Calculated properties

1. TlAgS (#67): optB86b-vdW density 7.76 g/cm³
2. Rb2MgNiCl6 (P-3m1): r2SCAN+rVV10 density 3.13 g/cm³, energy above competing phases 2 meV/atom, cohesive energy 3.60 eV/atom
3. K$_2$O$_2$ (#64): DFT-r2SCAN computed band gap 3.0 eV
4. Lu$_2$In$_2$Hf$_3$O$_{12}$ (#1): DFT-PBE formation energy -3.0 eV per atom
5. ZnInGaS4 (R3m): a fit to the RPA's screening (on r2SCAN's bands) inverse range of the screening 1.26 Å⁻¹
6. PrThSbTe (#216), non-spin-polarized: r2SCAN+rVV10 shear modulus 36.3 GPa, Young's modulus 94.4 GPa
7. SmSI (#59): DFT-PBE volume 41 Å³ per atom [experiment: SmSI (R-3m): volume = 32.42 Å³/atom (diffraction)]
8. Rb$_2$CrH$_5$ (#123): DFT-r2SCAN volume 18 Å³ per atom
9. Ra(N$_3$)$_2$ (#12): DFT-r2SCAN computed band gap 3.8 eV
10. LiFeO$_2$ (#4): DFT-HSE06 band gap by HSE06 4.51 eV
11. PdS (#123): r2SCAN+rVV10 net magnetic moment 0.0 μB per atom
12. ThCr2Si2-type BaRh2As2 (I4/mmm): DFT-r2SCAN formation energy -0.9 eV per atom
13. hexagonal Rb2ThF6 (P-62m): DFT-PBE volume 18 Å³ per atom [experiment: volume = 17.29 Å³/atom (diffraction)]
14. LiRhH$_8$ (#82): r2SCAN+D4 density 2.31 g/cm³
15. LiF (#223), non-spin-polarized: DFT-PBE volume 13 Å³ per atom [experiment: LiF (Fm-3m): volume = 8.17 Å³/atom (diffraction)]
16. CuGaGeS$_4$ (#82): HSEsol volume 20 Å³ per atom
17. ZnWO$_4$ (#216): DFT-r2SCAN volume 26 Å³ per atom [experiment: ZnWO4 (P2/c): volume = 11.03 Å³/atom (diffraction)]
18. NaMg$_3$AlS$_5$ (#8): r2SCAN+rVV10 formation energy -1.5 eV per atom
19. FeS (#131): DFT-r2SCAN density 4.04 g/cm³, cohesive energy 4.28 eV/atom [experiment: FeS (NiAs type, P63/mmc): cohesive energy = 4.14 eV per atom; FeS (hexagonal): density = 4.84 g/cm³]
20. Lu$_2$Pt$_2$In (#127): DFT-PBE density 13.28 g/cm³, energy above competing phases 21 meV/atom, cohesive energy 5.40 eV/atom, states at Fermi level 0.57 per eV per atom
21. CsFeO$_2$ (#122): r2SCAN+U lead of parallel spins over the best other order -344 meV per magnetic atom
22. NaTl2CrCl6 (P-3m1): r2SCAN+U net magnetic moment 0.0 μB per atom
23. GdBO3 (Pnma): DFT-PBE net magnetic moment 0.0 μB per atom [experiment: GdBO3 (C2/c): saturation moment per atom = 1.32 μB (powder, 2 K, magnetisation saturated in 9 T)]
24. ordered ZrI$_{0.5}$Cl$_{2.5}$ (#38): DFT-HSE06 computed least direct gap 0.99 eV
25. Rb$_2$PdS$_6$ (#12): r2SCAN+rVV10 net magnetic moment 0.0 μB per atom
26. LaMgIr$_3$Si (#187): DFT-r2SCAN formation energy -0.7 eV per atom
27. Ni$_2$B$_7$P$_{11}$ (#44): DFT-PBE formation energy -0.4 eV per atom
28. LiZn$_2$AlS$_4$ (#82): G0W0@r2SCAN (with r2SCAN's spin-orbit coupling added) computed least direct gap by G0W0 with spin-orbit coupling 4.69 eV, computed excess of the least direct gap over the band gap by G0W0 with spin-orbit coupling 0.00 eV
29. Sr2MgWO6 (R-3): DFT-r2SCAN formation energy -3.0 eV per atom
30. Hg$_2$CdS$_3$ (#5): DD-RSH-CAM with spin-orbit coupling computed excess of the least direct gap over the band gap by DD-RSH-CAM 0.03 eV
31. La$_3$Ga (#194): DFT-r2SCAN net magnetic moment 0.0 μB per atom
32. Pt$_2$Sn$_3$Sb$_3$ (#148): DFT-r2SCAN formation energy -0.4 eV per atom